With DFT-PBE, we obtain for cadmium telluride (remark: without LO-TO splitting) an ω$_{max}$(Γ) of 131 cm-1. Experimentally, it has a highest zone-centre phonon of 141 cm⁻¹ (Raman scattering).
With PET-OMat-S (machine-learned potential), we obtain for MnIrGa2 (P4/mmm) (remark: without LO-TO splitting) an ω$_{max}$(Γ) of 217 cm-1.
Calculations on WC-type NbN (P-6m2) with DFT-PBE (remark: without LO-TO splitting) yield an ω$_{max}$(Γ) of 521 cm-1.
Calculations on aluminum nitride (uniaxial [1$\bar{1}$00] strain of +1%, laterally clamped) with DFT-PBEsol (remark: without LO-TO splitting) yield an ω$_{max}$(Γ) of 708 cm-1. Experimentally, AlN (F-43m) has a highest zone-centre phonon of 646 cm⁻¹ (film, infrared spectroscopic ellipsometry).
Calculations on CaMn2Sb2 (P-3m1) with PET-OMat-S (machine-learned potential) (remark: without LO-TO splitting) yield an ω$_{max}$(Γ) of 181 cm-1.
With DFT-PBEsol, we obtain for a sheet of AlSb (-0.75% uniaxial strain in its plane, at right angles to a shortest lattice vector) (remark: without LO-TO splitting) an ω$_{max}$(Γ) of 311 cm-1.
With DFT-PBEsol, we obtain for B1 lanthanum phosphide (biaxial ε$_{∥}$ = +1.5%, (001) plane) (remark: without LO-TO splitting) an ω$_{max}$(Γ) of 186 cm-1.
Calculations on rock-salt ScN (Fm-3m) (-2% biaxial strain in the (001) plane) with DFT-PBE (remark: without LO-TO splitting) yield an ω$_{max}$(Γ) of 350 cm-1. Experiment gives ScN (Fm-3m) a highest zone-centre phonon of 340.7 cm⁻¹ (film, spectroscopic ellipsometry).
With DFT-r2SCAN, we obtain for BaB6 (Pm-3m) (+3% biaxial strain in the (111) plane) (remark: without LO-TO splitting) an ω$_{max}$(Γ) of 1058 cm-1.
With RPBE, we obtain for AlBN$_{2}$ (P3m1) (+2.25% shear, axes [1$\bar{1}$00] and [11$\bar{2}$0]) (remark: without LO-TO splitting) an ω$_{max}$(Γ) of 1011 cm-1.
Calculations on BaCaTi2O6 (P4mm) with r2SCAN+rVV10 (remark: without LO-TO splitting) yield an ω$_{max}$(Γ) of 786 cm-1.
With DFT-PBE, we obtain for α-bismuth triborate (+2.25% biaxial strain in (100), no Poisson relaxation) (remark: without LO-TO splitting) an ω$_{max}$(Γ) of 1414 cm-1. In the lab, unstrained BiB3O6 (C2) shows a highest zone-centre phonon of 1484 cm⁻¹ (single crystal, 300 K, polarized infrared reflectivity).
With DFT-PBE, we obtain for MoSi2-type AlAu$_{2}$ (remark: without LO-TO splitting) an ω$_{max}$(Γ) of 242 cm-1.
Calculations on zirconium ditelluride (P$\bar{3}$m1) with PBE+D3(BJ) (remark: without LO-TO splitting) yield an ω$_{max}$(Γ) of 224 cm-1.
Calculations on lanthanum dititanate (Cmc2$_{1}$) (biaxial ε$_{∥}$ = -1.5%, (010) plane) with DFT-PBEsol (remark: without LO-TO splitting) yield an ω$_{max}$(Γ) of 807 cm-1.
Calculations on Mo$_{2}$WN$_{3}$ (P$\bar{6}$m2) with PET-OMat-S (machine-learned potential) (remark: without LO-TO splitting) yield an ω$_{max}$(Γ) of 515 cm-1.